Computed values

When Na4InGa3Bi2Sb14 (Pm) (temperature: 300) is calculated with r2SCAN+rVV10, the κL,c(300 K) from DFT (r2SCAN) + phonon BTE is 0.31 W/m-K.

We ran r2SCAN+rVV10 on hexagonal WS2 (P63/mmc, No. 194) (temperature: 300) and found that its κL,c(300 K) from DFT (r2SCAN) + phonon BTE is 3.87 W/m-K. Experiment gives it a thermal conductivity of 2.9 W/(m K) (along c, 295 K, frequency-domain thermoreflectance).

When ZnBeS2 (P-4m2) (temperature: 300, grain: 20) is calculated with r2SCAN meta-GGA, the κL,c(300 K) from DFT (r2SCAN) + phonon BTE is 20.79 W/m-K.

When Li2BeSiS4 (I-42m) (temperature: 300) is calculated with r2SCAN meta-GGA, the κL,c(300 K) from DFT (r2SCAN) + phonon BTE is 14.65 W/m-K.

We ran r2SCAN meta-GGA on Ge2SiO6 (P42/mnm) (temperature: 300) and found that its κL,c(300 K) from DFT (r2SCAN) + phonon BTE is 42.36 W/m-K.

When MgTa2Se4 (Pnnm) (temperature: 300) is calculated with r2SCAN meta-GGA, the κL,c(300 K) from DFT (r2SCAN) + phonon BTE is 11.96 W/m-K.

When ScAlO3 (R3m) (temperature: 300) is calculated with r2SCAN meta-GGA, the κL,c(300 K) from DFT (r2SCAN) + phonon BTE is 18.57 W/m-K.

When orthorhombic Be3B8O6N6 (Pmm2, No. 25) (temperature: 300) is calculated with r2SCAN meta-GGA, the κL,c(300 K) from DFT (r2SCAN) + phonon BTE is 9.32 W/m-K.

When trigonal AlSiCN (P3m1, No. 156) (temperature: 300, grain: 20) is calculated with r2SCAN+rVV10, the κL,c(300 K) from DFT (r2SCAN) + phonon BTE is 231.67 W/m-K.

When anatase HfO2 (temperature: 300) is calculated with r2SCAN meta-GGA, the κL,c(300 K) from DFT (r2SCAN) + phonon BTE is 9.79 W/m-K and the lattice heat conductivity over linear thermal expansivity (λ_lat/α) at room temperature with the r2SCAN functional is 9.56 MW/m. In experiments on HfO2 (phase not stated), the thermal conductivity is 1.7 W/(m K) (298 K, typical insulator ceramic, specific gravity 9.0).

When cubic Y4C3 (I-43d, No. 220) (temperature: 300) is calculated with r2SCAN meta-GGA, the κL,c(300 K) from DFT (r2SCAN) + phonon BTE is 3.89 W/m-K.

We ran r2SCAN meta-GGA on beta-Si3N4 (temperature: 300, grain: 20) and found that its κL,c(300 K) from DFT (r2SCAN) + phonon BTE is 318.11 W/m-K. In experiments on it, the thermal conductivity is 180 W/(m K) (along c, 300 K).